When BeAg2GeO4 [I-4] is calculated with DFT (PBEsol), the computed band gap is 0.42 eV. We ran HISS on CdHgSeS [Cc, No. 9] and found that its computed band gap is 1.31 eV. We ran hybrid DFT (HSE06) on PbRuTeO6 [P312, No. 149] (+2% biaxial strain in the (0001) plane, other dimensions held) and found that its computed band gap is 1.82 eV. When LiBSiO4 [I-4] is calculated with DFT (PBEsol), the computed band gap is 6.51 eV. When InAl4N5 [R-3m, No. 166] is calculated with mTASK, the computed band gap is 4.39 eV. Experiment gives Al0.8In0.2N (alloy, P63mc) a band gap of 4.44 eV (film, in the basal plane, 300 K, spectroscopic ellipsometry). When LiBa2CuBi2 [P-6m2] is calculated with HSE12s, the computed band gap is 0.53 eV. We ran hybrid DFT (HSE06) on Na4BaSr3As4 [P-43m, No. 215] and found that its computed band gap is 1.75 eV. When RaP2O6 [P-31m, No. 162] (on the lattice of RaAs2O6) is calculated with revPBE0, the computed band gap is 6.04 eV. We ran PBEsol+U on BaNi2Sn2O7 [I4/mmm, No. 139] (remark: not the ground state) and found that its computed band gap is 1.40 eV. When MgTiN2 [R-3m, No. 166] (on the lattice of MgZrN2) is calculated with hybrid DFT (HSE06), the computed band gap is 1.55 eV. We ran HSE12 on La3Sb2Te [P-3m1, No. 164] (on the lattice of Y3Sb2Te) and found that its computed band gap is 0.00 eV. We ran DD-r2SCANH on InTe [C2/m] and found that its computed band gap is 1.16 eV. Experimentally, InTe (I4/mcm) has a band gap of 0.22 eV (polycrystal, optical absorption). We ran hybrid DFT (HSE06) on Li7O2Cl3 [I4/mmm, No. 139] (at 1.5 GPa) and found that its computed band gap is 6.74 eV. We ran evGW0@PBEsol on HfZrN2Se [C2/m] and found that its computed band gap is 1.17 eV. When NaCdP [F-43m] is calculated with hybrid DFT (HSE06), the computed band gap is 0.86 eV. When TiAgZnAl [F-43m, No. 216] is calculated with HSE03+SOC, the computed band gap is 0.00 eV.